WTi<sub>3</sub>O<sub>8</sub> (Cmmm)
functional: PBE
remark: doubtful
near-Fermi-level density of states (DOS, window half-width ≈ 0.4 eV): 0.498 states/eV per atom
spin polarisation near the Fermi level: 17.05 %

IrCu (P-1)
functional: BLYP
remark: doubtful: it includes the strain energy of another functional's geometry
formation energy: 0.4 eV per atom

GeSi<sub>2</sub>N<sub>4</sub> (Pm), +2.4% biaxial strain in the (100) plane, other dimensions held
functional: PBE
electron effective mass: 0.38 m₀

NbP (I4<sub>1</sub>md)
functional: r²SCANh
computed energy band gap: 0.0 eV
experiment: band gap 0 eV (non-centrosymmetric tetragonal, metallic, no gap)

chalcopyrite LiAlTe<sub>2</sub>
functional: PET-MAD-S 1.6 (machine-learned potential)
V/N: 30 Å^3/atom

wurtzite-derived ZnSiN<sub>2</sub>, +1.5% uniaxial strain along [100]
functional: MACE-MPA-0 (machine-learned potential)
E<sub>strain</sub>: 2.130 meV atom⁻¹
tension-positive uniaxial stress: 4.297 GPa

Hg2PI (P3m1)
functional: LDA
V/N: 30 Å^3/atom

LaLuO<sub>3</sub> (P3m1)
functional: r2SCAN
remark: doubtful
reciprocal of the direction-averaged inverse hole effective mass: 1.186 m₀

PbF4 (I4/mmm), at 4 GPa
functional: r²SCAN+D3(BJ)
computed energy band gap: 2.3 eV

SiSn (Cm), -2% biaxial strain in the (100) plane
functional: PBEsol
largest Si–ligand distance in the first coordination shell: 2.653 Å
ε<sub>zz</sub> (z normal to the (100) plane): 1.122 %

TiHfSe<sub>4</sub> (P-6m2)
functional: PBE+D3(BJ)
remark: doubtful
near-Fermi-level density of states (DOS, window half-width ≈ 0.2 eV): 0.286 states/eV per atom

rutile GeO2 (P42/mnm)
functional: PET-OMAD-S+D3(BJ) (machine-learned potential)
V/N: 9 Å^3/atom
experiment: volume 9.23 Å³/atom (diffraction)

W3CrO12 (P4/mmm), on the lattice of W3MoO12
functional: LAK
remark: doubtful
near-Fermi-level density of states (DOS, window half-width ≈ 0.4 eV): 0.308 states/eV per atom

EuGeN<sub>2</sub> (P3m1)
functional: PET-OMat-S (machine-learned potential)
frequency of the lowest Γ-point optical mode (negative values denote imaginary frequencies): 94.61 cm⁻¹

Sr<sub>2</sub>HfTiO<sub>6</sub> (Pmm2)
functional: PBEsol
V/N: 13 Å^3/atom

SiCO<sub>4</sub> (P2<sub>1</sub>), +2.4% biaxial strain in the (010) plane, other dimensions held
functional: LDA
computed E<sub>g</sub>^dir: 6.615 eV